When CaCu4In (F-43m) is calculated with DFT-PBEsol, the volume is 15.2 Å³/atom. We ran HSE06+D3 on IBr3 (P-1) (at 4 GPa) and found that its volume is 29.1 Å³/atom. When ScCuGe (P63/mmc) is calculated with PET-OMat-S (machine-learned potential), the volume is 16.6 Å³/atom. We ran DFT-PBEsol on W (Cccm) and found that its volume is 16.1 Å³/atom. Measurements on W (Im-3m) find a volume of 15.85 Å³/atom (diffraction). When Pb4SSe2Te (F222) is calculated with DFT-r2SCAN, the volume is 30.3 Å³/atom. When C22H4F8O2 (P-1) (at 4 GPa) is calculated with PET-MAD-S 1.6+D3(BJ) (machine-learned potential), the volume is 9.0 Å³/atom. In the lab, C22H4F8O2 (P-1) at ambient pressure shows a volume of 11.08 Å³/atom (296 K, diffraction). We ran MS-B86bl on MoAl2 (I4/mmm) and found that its volume is 15.4 Å³/atom. When AlGaN2 (P3m1) (uniaxially strained by -1.2% along [11-20]) is calculated with MACE-MPA-0+D3(BJ) (machine-learned potential), the volume is 10.9 Å³/atom. When hcp Ar (P63/mmc) is calculated with r²SCAN+rVV10, the volume is 33.7 Å³/atom. We ran MACE-MPA-0 (machine-learned potential) on Na2InFeO4 (P2/m) and found that its volume is 12.1 Å³/atom. When Ca3Sc2O6 (I4/mmm) is calculated with rigid-ion Morse (force field), the volume is 14.1 Å³/atom. When MgZnS2 (Pmc21) (-1.2% uniaxial strain along [010]) is calculated with DFT-r2SCAN, the volume is 21.0 Å³/atom. When Cr2Ga2S5 (P63/mmc) is calculated with rev-vdW-DF2, the volume is 18.5 Å³/atom. When Pt5GeP (P4/mmm) is calculated with DFT-PBEsol, the volume is 15.1 Å³/atom. When In8As7Sb (R3) is calculated with MACE-MPA-0+D3(BJ) (machine-learned potential), the volume is 26.8 Å³/atom. We ran rVV10 on C3H3IO2 (Cmce) (at 0.5 GPa) and found that its volume is 12.7 Å³/atom. Experiment gives C3H3IO2 (Cmce) at ambient pressure a volume of 13.97 Å³/atom (213 K, diffraction).